Simulation summary

PET-OMAD-S (machine-learned potential) predicts that Cd2ZnS2Se in P3m1 has a volume of 23.9 Å³/atom.
DFT (PBE) predicts that PtCrO2 in C2/m (-3% uniaxial strain along [001]) has a volume of 11.2 Å³/atom.
DFT (PBEsol) gives BST 50/50 in Fm-3m, No. 225 a volume of 12.3 Å³/atom.
MACE-MPA-0 (machine-learned potential) gives Hf1 Nb3 Si4 in Pmmn, No. 59 a volume of 16.3 Å³/atom.
DFT (PBE) gives Ge1 Mo1 Si3 W1 in Amm2, No. 38 (-0.75% [010] uniaxial strain) a volume of 14.0 Å³/atom.
GFN1-xTB (tight binding) gives GaAl6P7 in R3m a volume of 21.6 Å³/atom.
SevenNet-0 (machine-learned potential) predicts that V4AlSe8 in F-43m has a volume of 20.9 Å³/atom.
DFT (PBE) gives C3 Ti4 in R3m, No. 160 a volume of 11.7 Å³/atom.
AM05 predicts that α-aluminum trifluoride in R-3c, No. 167 has a volume of 11.4 Å³/atom. When it is measured, the volume is 10.90 Å³/atom (diffraction).
DFT (LDA) predicts that In1 Ti3 in Pm-3m, No. 221 has a volume of 16.9 Å³/atom.
RPBE predicts that Nb1 W7 in C2/m, No. 12 has a volume of 16.4 Å³/atom.
DFT (PBEsol) gives C3 Cr1 Ta2 in Immm, No. 71 (biaxial ε∥ = +2%, (001) plane) a volume of 10.6 Å³/atom.
DFT (PBEsol) gives Au1 Ge1 Sc1 in P63mc, No. 186 (biaxial ε∥ = +1%, (11-20) plane) a volume of 18.5 Å³/atom. Experiment gives unstrained Au1 Ge1 Sc1 (P63mc) a volume of 18.34 Å³/atom (diffraction).
PET-OMAD-S+D3(BJ) (machine-learned potential) predicts that O8 S1 Te3 Y8 in P4/mmm, No. 123 has a volume of 17.3 Å³/atom.
DFT (PBEsol) gives Cu1 Na1 O1 in P4/mmm, No. 123 a volume of 14.0 Å³/atom. Measurements on Cu1 Na1 O1 (I4/m) find a volume of 15.31 Å³/atom (diffraction).
DFT (PBE) predicts that Cu7 In1 O4 in P2/m, No. 10 (-1.5% [001] uniaxial strain) has a volume of 14.7 Å³/atom.
DFT (PBEsol) gives Cu2 Hg1 Se4 Si1 in I-4, No. 82 a volume of 22.1 Å³/atom.
DFT (r2SCAN) predicts that Mo1 Nb2 O6 in P42/mnm, No. 136 has a volume of 11.6 Å³/atom.
PET-MAD-S 1.6 (machine-learned potential) predicts that Cs1 F6 Pb2 Rb1 in P4/mmm, No. 123 has a volume of 22.2 Å³/atom.
DFT (PBEsol) predicts that Ta2NbWMo2 in Cmm2 (-1% biaxial strain in the (100) plane) has a volume of 16.2 Å³/atom.
DFT (PBEsol) predicts that Cd1 Mn1 S1 Se1 in R3m, No. 160 (biaxial ε∥ = +1%, (0001) plane) has a volume of 19.5 Å³/atom.
rSCAN gives zinc-blende SiSn a volume of 27.1 Å³/atom.
DFT (PBE) predicts that Co2 Hf1 Si2 in I4/mmm, No. 139 (biaxial ε∥ = -1.6%, (001) plane) has a volume of 13.1 Å³/atom.
EAM (force field) gives Au1 Pt1 in P-6m2, No. 187 (remark: doubtful: it relaxed to a cell whose proportions differ from the given one's by over 8%) a volume of 17.1 Å³/atom.